| Formula | Space group | Method | Calculated E_gap [eV] | measured |
|---|---|---|---|---|
| Ag2 S4 W1 | I-42m | DD-r2SCANH with spin-orbit coupling | 2.4 | - |
| Cs2 F6 K1 Ni1 | I4/mmm | r2SCAN+U | 1.1 | - |
| Eu1 Mg1 Pd2 | Fm-3m | PBE | 0.0 | - |
| Ca1 Mg2 P2 | P-3m1 | r2SCAN | 1.8 | - |
| CsLuO2 | P63/mmc | HSE06 | 4.0 | - |
| Pb1 Se1 | I4/m | HSE06 | 1.6 | Pb1 Se1 (phase not stated): band gap = 0.26 eV (298 K, direct, at L, optical absorption) |
| F7 K2 Mg2 Rb1 | I4/mmm | r2SCAN | 7.7 | - |
| Au3 Cs1 S2 | P63/mmc | HSEsol | 2.1 | - |
| KLiMgCl4 | I-4 | HSE06 | 6.6 | - |
| Ca5Sb2Te3Cl10 | P-3m1 | HSE06 | 1.1 | - |
| Ag1 Sb1 Se3 Tl2 | P213 | HSE06 | 1.5 | - |
| O2 Te1 Y2 | I4/mmm | HSE06 | 1.7 | - |
| Br4 In4 Sn1 Te1 | Immm | HSEsol | 0.9 | - |
| C1 In1 Lu2 | P63/mmc | r2SCAN | 0.0 | - |
| 2H-CdI2 | - | HSE06 | 3.3 | band gap = 3.48 eV (an indirect gap, at 77 K, by optical absorption, on a single crystal) |
| F1 Li4 O4 Ta1 | C2/m | HSE06 | 4.2 | - |
| Pb1 Pt2 Sc2 | P4/mbm | r2SCAN | 0.0 | - |
| Cr1 O3 V1 | Pnma | r2SCAN+U | 1.5 | - |
| Al1 Br10 K3 Zr1 | R3m | HSE06 | 4.1 | - |
| Hf2 O4 S1 Yb1 | Cmcm | HSE06 | 1.6 | - |
| Hf3 Li2 O7 | P21/m | HSE06 | 6.0 | - |
| Cl14 Hg7 O32 Si16 | P-1 | HSE06 | 4.4 | - |
| Fe1 O4 V1 | Cmcm | r2SCAN | 1.7 | Fe1 O4 V1 (P-1): optical gap = 2.1 eV |
| Ba1 H1 K2 Sb1 | P4/mbm | HSEsol | 1.1 | - |